We ran DFT-LDA on AgAlSiTe4 in I-4 and found that its electron effective mass is 0.40 m_0. We ran DFT (r2SCAN) on orthorhombic KNaCd₂BiAs in Imm2 and found that its density is 5.426 g/cm³, its mean nearest-neighbor separation is 3.032 angstrom, its unit-cell parameter a is 6.524 angstrom, its cell length b is 6.617 angstrom, its lattice constant c is 16.19 angstrom and its average distance between Bi and its 4 nearest neighbours is 3.032 angstrom. We ran r2SCAN+rVV10 on monoclinic TiSn₃Te₄S₄ in P2/m and found that its bulk elastic modulus is 29 GPa. We ran DFT (PBEsol) on CuAl2-type CuIn₂ and found that its density is 8.476 g/cm³, its mean nearest-neighbor separation is 2.752 angstrom, its unit-cell parameter a is 6.569 angstrom, its lattice constant c is 5.324 angstrom and its average Cu-site bond length (10 nearest neighbors) is 2.770 angstrom. We ran DFT (PBEsol) on tetragonal intermetallic MoCr₇ in I4/mmm (+2% biaxial strain in the (001) plane, other dimensions held) (remark: without LO-TO splitting) and found that its maximum zone-center phonon frequency (no LO-TO splitting) is 319 cm-1. We ran PBEsol+D3(BJ) on orthorhombic intermetallic Ba₂Cu₂In in Immm and found that its density of electronic states g(E) within roughly 0.2 eV on either side of the Fermi level is 0.652 states/eV per atom. We ran hybrid DFT (HSE06) on orthorhombic zirconium niobium tungsten phosphide (ZrNb₂WP₄) in Pmm2 (on the lattice of TaNb2WP4) and found that its calculated bandgap is 0.00 eV. When gamma-TaNO (-2.4% biaxial strain in the (001) plane, other dimensions held) is calculated with DFT-LDA, the calculated direct band gap is 2.388 eV. As measured, unstrained TaNO (C2/m) has a smallest direct gap of 2.59 eV (powder, optical). When monoclinic cesium rubidium potassium iodide (CsRbK₂I₄) in P2/m is calculated with DFT (r2SCAN), the electron effective mass is 0.35 m_0. When rhombohedral intermetallic Ti₃Mg₂ in R3̄m (-2.4% biaxial strain in the (0001) plane, other dimensions held) is calculated with r2SCAN+D3(BJ), the density of electronic states g(E) within roughly 0.2 eV on either side of the Fermi level is 0.951 states/eV per atom, the spin polarisation near the Fermi level is -5.19 %, the highest spin moment of any atom is 0.974 Bohr magnetons, the E_strained − E_unstrained is 13.51 meV/atom and the mean in-plane stress σ_∥ (positive = tensile) is -5.236 GPa. We ran hybrid DFT (HSE06) on Hf2Pt2ZnHg in C2/m (+1.6% biaxial strain in the (001) plane, other dimensions held) and found that its calculated bandgap is 0.00 eV. When orthorhombic Pb₃S₂Se in Cmcm is calculated with DFT (PBEsol) (remark: doubtful), the calculated bandgap is 1.01 eV.